Formula & Space group & System & Method & Volume [A^3/atom] & observed \\
\hline
Pb5Si3 & Amm2 & - & GGA-PBEsol & 31.7 & - \\
Nb2Mo2CN3 & P2/m & - & GGA-PBEsol & 10.2 & - \\
NbTaMo4 & Cmmm & - & r²SCAN & 16.3 & - \\
BiGaF6 & R-3 & biaxially strained by +0.5% in the (11-20) plane & HSE & 16.6 & - \\
La2Cu & I4/mcm & - & HSE & 29.6 & - \\
WO2 & C2/c & - & rVV10 & 11.5 & WO2 (P21/c): volume = 11.09 Å³/atom (diffraction) \\
kotulskite (palladium monotelluride) & P63/mmc & uniaxially strained by -0.75% along [0001] & PET-OMat-S (machine-learned potential) & 22.0 & unstrained PdTe (P63/mmc): volume = 21.17 Å³/atom (diffraction) \\
Na2O & P42/mnm & - & HSE & 16.4 & Na2O (Fm-3m): volume = 14.25 Å³/atom (diffraction) \\
BaAu2SnS4 & I222 & - & HSE & 27.2 & - \\
TiV2Mo9 & Immm & - & HSE & 15.0 & - \\
Rb2K2Sr3CaSb4 & Fmm2 & - & MACE-MPA-0+D3(BJ) (machine-learned potential) & 40.1 & - \\
Re2CoAl3 & P4/mmm & - & r²SCAN & 13.2 & - \\